First-principles data

Y18MgMo5O36 (No. 143) was studied in r²SCAN+U, where its calculated density equals 5.24 g/cm^3 and its E_compound − E_competing phases equals 11 meV atom⁻¹. Mn2CoNi (Fm-3m) was studied in r2SCAN, where its maximum local magnetic moment equals 3.42 Bohr magnetons, its saturation magnetization equals 2.20 T, its absolute value of the spin polarization at E_F equals 74 % and its energy advantage of parallel spin alignment over the best alternative arrangement equals 165 meV per magnetic atom. The (1 0 1) facet of HP3-silicon(IV) sulfide was studied in r²SCAN+rVV10, where its surface energy γ equals 0.9 J/m2. Within r²SCAN+rVV10, the (0 0 1) facet of Bi2ThO4Te (No. 123) is found to have an ionization potential (IP) of 4.9 eV. Mn3PtO4(OH)8 (No. 2) was studied in r²SCAN+rVV10, where its maximum local magnetic moment equals 2.48 Bohr magnetons, its saturation magnetization equals 0.00 T and its energy advantage of parallel spin alignment over the best alternative arrangement equals -3 meV per magnetic atom. Ni2Pt3 (No. 139) was studied in r2SCAN, where its calculated band gap equals 0.0 eV. Within PBEsol, Y2O3 (R-3c) is found to have a G of 64 GPa and a Young's modulus of 169 GPa. Experimentally, Y2O3 (Ia-3) has a shear modulus of 65 GPa and a Young's modulus of 170 GPa (ceramic). Ga2AlSe2S2 (No. 166) was studied in HSE06, where its calculated band gap equals 2.3 eV. Within HSE06, AlGeO2(AsO4) (No. 1) is found to have a calculated E_g^dir of 5.50 eV and a calculated band-gap energy (incl. SOC) of 5.36 eV. Within r2SCAN, the (130) surface of Zr2Ni6Rh (C2/m) is found to have a surface energy γ of 2.2 J/m2. Within PBEsol, CsTi4W6In4 (No. 123) is found to have a formation energy from the elements of 0.0 eV atom⁻¹. titanium(IV) oxide(B) was studied in r²SCAN+U+rVV10, where its calculated E_g^dir equals 3.57 eV. Experimentally, TiO2 (anatase, I41/amd) has a smallest direct gap of 3.98 eV (experiment quoted from earlier work). Within G0W0 with spin-orbit coupling, CaLa2Te4 (R-3m) is found to have a calculated band gap of 2.3 eV. The (1 1 1) facet of Y3ScO6 (No. 206) was studied in r2SCAN, where its surface energy γ equals 1.1 J/m2. Within r²SCAN+U+rVV10, Cu10Al11SiO23F (No. 6) is found to have a net magnetic moment μ of 0.0 Bohr magnetons per atom. The (1 0 1) facet of AlHfTaN4 (No. 14) was studied in r2SCAN, where its surface energy γ equals 2.0 J/m2. Within the study of doping limits (r²SCAN+rVV10, against HSE06's band edges), LiAl2SbTe2 (No. 119) is found to have a p-type pinning level E_pin − E_VBM of 0.44 eV, an n-type doping limit below the CBM of 0.21 eV and a lower of the n-type and p-type doping limits of 0.21 eV. ZnHfTeO6 (No. 149) was studied in r2SCAN, where its volume equals 12 Å3/atom. Within r²SCAN+rVV10, GaAl3Ge4As4O24 (No. 147) is found to have a calculated density of 5.71 g/cm^3, an E_compound − E_competing phases of 65 meV atom⁻¹ and a cohesive energy of the solid of 5.06 eV atom⁻¹. Within r2SCAN, WPt (No. 59) is found to have a formation energy from the elements of -0.1 eV atom⁻¹. Within HSE06, Cs2LiCuTe2 (Ibam) is found to have a calculated E_g^dir of 2.19 eV and a calculated band-gap energy (incl. SOC) of 1.88 eV. Within r2SCAN, the (100) surface of MgB2C2 (Pnnm) is found to have a surface energy γ of 1.5 J/m2. Within r2SCAN, LaSc8Mg23 (No. 123) is found to have a calculated density of 2.36 g/cm^3, an E_compound − E_competing phases of 27 meV atom⁻¹, a cohesive energy of the solid of 2.38 eV atom⁻¹ and a density of states at the Fermi level of 0.75 per eV per atom. Ta4Ag3Al4C2 (No. 164) was studied in r2SCAN, where its net magnetic moment μ equals 0.0 Bohr magnetons per atom.